DFT results

ScInAs2O8(100) slab [I-4m2, no. 119], 2 O termination above ScInAs2O4, from the bulk band edges by HSE06 → ionisation energy 9.31 eV
ZnGeAsP(110) slab [Cc, no. 9], half a plane of As termination above Zn, As and Ge, from the bulk band edges by r2SCAN → ionisation energy 4.56 eV
AgAuF4 [I4/mcm], (001) surface, ending in half a plane of Au over 2 F, from the bulk band edges by HSE06 → ionisation energy 8.58 eV
YAsP4(10-1) slab [P2_1/m, no. 11], As (out of YAs) termination above Y (out of YAs) and 2 P, from the bulk band edges by HSE06 → ionisation energy 5.27 eV
VHfSrO5(100) slab [C2/c, no. 15], O termination above O and SrHfVO, from the bulk band edges by HSE06 → ionisation energy 5.36 eV
HgAg2SiTe2Se2(001) slab [C2, no. 5], half a plane of Hg termination above Te, from the bulk band edges by r2SCAN+rVV10 → ionisation energy 5.13 eV
ScVO4 [Cmcm], (112) surface, ending in O over O, O and VO, from the bulk band edges by r2SCAN → ionisation energy 8.16 eV
NH4NaMnP2O7·3H2O(010) slab [Cc, no. 9], H termination above 2 H, from the bulk band edges by HSE06 → ionisation energy 5.89 eV
fergusonite NbLaO4(010) slab [C2/c, no. 15], 2 O termination above La, from the bulk band edges by r2SCAN → ionisation energy 7.15 eV
SnCaO3(121) slab [Imma, no. 74], 2 O termination above O, from the bulk band edges by HSE06 → ionisation energy 7.56 eV [lab value: SnCaO3 (Pnma): ionisation energy 8.207 eV (film, 17 nm, in situ UPS)]
Ba6TeSe2S3(71-2) slab [C2/m, no. 12], Ba4TeSeS2 (out of Ba6TeSe2S3) termination above Ba6TeSe2S3, from the bulk band edges by r2SCAN+rVV10 → ionisation energy 4.44 eV
NiSrC2(102) slab [Amm2, no. 38], 2 C termination above Sr, from the bulk band edges by r2SCAN → ionisation energy 2.74 eV
red HgI2(113) slab, I termination above Hg, from the bulk band edges by HSE06 → ionisation energy 6.76 eV
Al4Y2Sr6O15(001) slab [C2, no. 5], Sr termination above O, from the bulk band edges by HSE06 → ionisation energy 5.49 eV
Co2K6O5(110) slab [P4_2/mnm, no. 136], CoO2 termination above 4 K, from the bulk band edges by HSE06 → ionisation energy 3.13 eV
BaSi2-type BaGe2(100) slab, Ba termination above Ge, from the bulk band edges by HSE06 → ionisation energy 2.91 eV